Simulation summary

r2SCAN+SOC gives CdAs2 (P21/c) a r²SCAN bandgap including SOC of 0.25 eV. When CdAs2 (I4122) is measured, the band gap is 1.0 eV (approximate value, crystalline).
r2SCAN+SOC predicts that C5A3 (Ca5Al6O14) has a r²SCAN bandgap including SOC of 4.99 eV.
r2SCAN+SOC predicts that Al1 Ca2 O6 Sb1 (P2_1/c) has a r²SCAN bandgap including SOC of 4.13 eV.
r2SCAN+SOC predicts that Al1 Cl1 I2 (Cm) has a r²SCAN bandgap including SOC of 2.87 eV.
r2SCAN+SOC gives Rb1 S1 Se1 Y1 (P6_3mc) a r²SCAN bandgap including SOC of 2.35 eV.
r2SCAN+SOC gives Hf1 O8 Sr6 (Fm-3m) a r²SCAN bandgap including SOC of 4.11 eV.
r2SCAN+SOC gives sillimanite (Al2SiO5) (Pnma) a r²SCAN bandgap including SOC of 5.96 eV. In experiments on it, the band gap is 9.1 eV (single crystal, XPS valence edge plus core-level electron energy loss onset).
r2SCAN+SOC predicts that Rb2PbP2O7 (C2/c) has a r²SCAN bandgap including SOC of 4.29 eV.